At the r2SCAN+rVV10 level, tetragonal KNi₂Se₂ (I4/mmm) shows a V/N of 19.7 Å³/atom. Experimentally, KNi2Se2 (I4/mmm) has a volume of 20.49 Å³/atom (300 K, diffraction).
According to vdW-DF-cx, monoclinic Zr₃I₂Br₄ (Cm) has a V/N of 26.6 Å³/atom.
At the r2SCAN meta-GGA level, rhombohedral scandium oxide chloride (R3̄m) shows a V/N of 16.9 Å³/atom.
According to r2SCAN meta-GGA, orthorhombic CsNbN₂ (Ima2) (spin-restricted) has a V/N of 21.1 Å³/atom.
According to r2SCAN meta-GGA, zinc-blende ZnS (F-43m) has a V/N of 19.6 Å³/atom. As measured, ZnS (F-43m) has a volume of 19.84 Å³/atom (diffraction).
At the r2SCAN meta-GGA level, tetragonal KCdSb (P4/nmm) shows a V/N of 32.2 Å³/atom.
According to r2SCAN meta-GGA, LaBiMn2O6 (R3) has a V/N of 12.1 Å³/atom.
At the HSE06 hybrid DFT level, tetragonal ordered In₀.₅Al₀.₅Se (I4/mcm) shows a V/N of 26.2 Å³/atom.
At the r2SCAN+rVV10 level, orthorhombic LiRh (Pnma) shows a V/N of 13.5 Å³/atom.
At the r2SCAN+rVV10 level, monoclinic Rb₂Be₂O₃ (C2/c) shows a V/N of 17.3 Å³/atom.
According to HSE06+D3, rhombohedral barium titanium oxide has a V/N of 12.4 Å³/atom. In experiments on it, the volume is 12.85 Å³/atom (diffraction).
According to r2SCAN+rVV10, tetragonal NaAlTe₂ (I4̄m2) has a V/N of 30.1 Å³/atom.
According to DFT (PBEsol), rhombohedral LaCrF₆ (R3̄) has a V/N of 11.6 Å³/atom.
According to r2SCAN meta-GGA, Ni5GaAs (P4/mmm) has a V/N of 11.9 Å³/atom.
At the DFT (PBE) level, SrAu3Be (P4mm) shows a V/N of 20.4 Å³/atom.
At the r2SCAN meta-GGA level, monoclinic LiAg(SO₄)₂ (P2₁/c) shows a V/N of 12.4 Å³/atom.
At the r2SCAN meta-GGA level, trigonal LiSiAsS (P3m1) shows a V/N of 20.5 Å³/atom.
At the r2SCAN meta-GGA level, orthorhombic BaSiN₂ (Cccm) shows a V/N of 15.9 Å³/atom. As measured, BaSiN2 (Cmce) has a volume of 15.09 Å³/atom (150 K, diffraction).
At the r2SCAN meta-GGA level, SbF3 (Aea2) shows a V/N of 16.3 Å³/atom. In the lab, SbF3 (Ama2) shows a volume of 16.76 Å³/atom (diffraction).
At the r2SCAN+D3 level, SrS2 (I4/mcm) shows a V/N of 23.6 Å³/atom.
According to optB86b-vdW, orthorhombic ordered Sn₀.₅Ge₀.₅S (Pmn2₁) has a V/N of 22.5 Å³/atom.
According to r2SCAN+rVV10, orthorhombic LuAl (Pnma) has a V/N of 23.2 Å³/atom.
At the r2SCAN meta-GGA level, rhombohedral Mg₃V₂B₂O₄ (R3̄m) shows a V/N of 8.8 Å³/atom.
According to r2SCAN+rVV10, tetragonal Ag₂BiInTe₄ (I4̄2m) has a V/N of 35.5 Å³/atom.
According to r2SCAN+D4, triclinic TaNbO₂Br₄ (P1) has a V/N of 23.2 Å³/atom.
At the r2SCAN meta-GGA level, rhombohedral rubidium hexafluoroantimonate (R3̄) shows a V/N of 16.1 Å³/atom.
At the r2SCAN+rVV10 level, orthorhombic Li₃AgTe₄ (Pnma) shows a V/N of 26.0 Å³/atom.
According to r2SCAN meta-GGA, orthorhombic Li₂BaPb (Pmmn) has a V/N of 29.2 Å³/atom.
According to r2SCAN+D4, tetragonal ThGeTe (I4/mmm) has a V/N of 27.2 Å³/atom.
According to r2SCAN meta-GGA, Sr2PbO3 (P-3m1) has a V/N of 17.4 Å³/atom.
According to DFT (PBEsol), orthorhombic TaPd₂ (Immm) has a V/N of 15.3 Å³/atom. Experimentally, TaPd2 (Immm) has a volume of 15.36 Å³/atom (diffraction).
At the r2SCAN+rVV10 level, BeB2CN4 (Cm) shows a V/N of 8.8 Å³/atom.